First-principles data

Formula & Symmetry & Case & expt. & Method & Result \\
\hline
Ag5Al4 & Cmcm & - & - & DFT (r2SCAN) & spin polarization of the current (negative for minority spin) 0.00 %; minimum plasma frequency over all directions 3.90 eV; largest principal plasma frequency 5.73 eV; ρ_0λ 20.0 10⁻¹⁶ Ω m²; minimum ρλ over the transport axes 13.2 10⁻¹⁶ Ω m²; ρ × λ (worst-case axis) 28.5 10⁻¹⁶ Ω m² \\
B4C16N16VZn & P-3m1 & - & - & r²SCAN+rVV10 & magnetic moment 0.00 Bohr magnetons per atom \\
Ni2Si3 & P-3m1 & - & - & DFT (r2SCAN) & calculated VBM–CBM gap 0.00 eV \\
ZrNiSi & Pnma & - & - & DFT (r2SCAN) & bulk modulus B 173 GPa \\
S4SiTl4 & Cc & - & S4SiTl4 (phase not stated): band gap = 2.2 eV & G0W0 with spin-orbit coupling & calculated VBM–CBM gap 2.68 eV \\
Al3Mn4V2 & P-3m1 & - & - & DFT (r2SCAN) & E_form -0.34 eV per atom \\
InN4PZn2 & Pmn2_1 & - & - & hybrid DFT (HSE06) & E_form -0.36 eV per atom \\
Sr2Au6Zn3 & R-3c & - & - & DFT (r2SCAN) & calculated VBM–CBM gap 0.00 eV \\
Heusler Au2ZrIn & Fm-3m & (110) surface & - & DFT-PBEsol & WF 4.59 eV \\
Bi2Te3 & P2_1/m & - & Bi2Te3 (rhombohedral tetradymite, R-3m): band gap = 0.13 eV (earlier experiments) & hybrid DFT (HSE06) & calculated VBM–CBM gap 1.12 eV \\
TaRh4Zn3 & P4/mmm & interstitial C & - & DFT (r2SCAN) & binding energy (BE) of one additional C atom -2.76 eV; ΔV on adding one C atom 10.9 Å³; change in the cell's net magnetic moment due to a single carbon interstitial 0.00 Bohr magnetons \\
TeSO4 & Cc & - & - & hybrid DFT (HSE06) & electronic part of the relative permittivity (ε_el) 3.62; lowest optical phonon frequency ω_opt(Γ) 77 1/cm; wavenumber of the highest vibrational mode at the Brillouin zone center with TO–LO splitting 1110 1/cm \\